DFT results

[GGA-PBEsol] Mg3GeZn2O6 (P1): formation energy = -2.0 eV per atom
[GGA-PBE] tetragonal Na3Cl2Br (I4/mmm, #139), under biaxial strain of +1% in the (110) plane: total energy per atom referenced to zero strain = 0.422 meV/atom, average in-plane normal stress (+ tensile, − compressive) = 0.452 GPa
[MACE-MPA-0 (machine-learned potential)] Mn2FeNi (P4/mmm), -1.5% biaxial strain in the (100) plane: total energy per atom referenced to zero strain = 1.476 meV/atom, average in-plane normal stress (+ tensile, − compressive) = -1.220 GPa
[GGA-PBE] orthorhombic strontium hafnium oxide (SrHfO3) (Amm2, #38): average volume per atom = 14 Å³/atom
[r2SCAN meta-GGA] NaTaO3 (R3c): bulk elastic modulus = 144 GPa
[PBE+D3(BJ)] hexagonal In2SeS (P-6m2, #187), uniaxially strained by -1.5% along [11-20]: total energy per atom referenced to zero strain = 1.209 meV/atom, uniaxial stress (+ tensile, − compressive) = -0.917 GPa
[MACE-MPA-0 (machine-learned potential)] NiAl5 (P4/mmm): bulk elastic modulus = 100 GPa
[GGA-PBE] Ba2AgSb (Fm-3m) (remark: without LO-TO splitting): maximum zone-center phonon frequency (no LO-TO splitting) = 87 cm⁻¹
[GGA-PBEsol] tetragonal NbTaCu6Te8 (P-42m, #111), under biaxial strain of +0.8% in the (110) plane: calculated smallest direct gap = 1.258 eV
[HSE06+D3(BJ)] w-boron monoarsenide: calculated band gap = 1.8 eV [experiment: BAs (cubic (zinc blende), F-43m): band gap 1.82 eV (single crystal, 300 K, UV-visible absorption)]
[GGA-PBE] tetragonal Ag2NaSbS4 (I-42m, #121): average volume per atom = 26 Å³/atom
[SevenNet-l3i5 (machine-learned potential)] orthorhombic Pd2GeSi (Pmn2_1, #31): lowest zone-centre optic mode frequency (negative when imaginary) = 62.13 cm⁻¹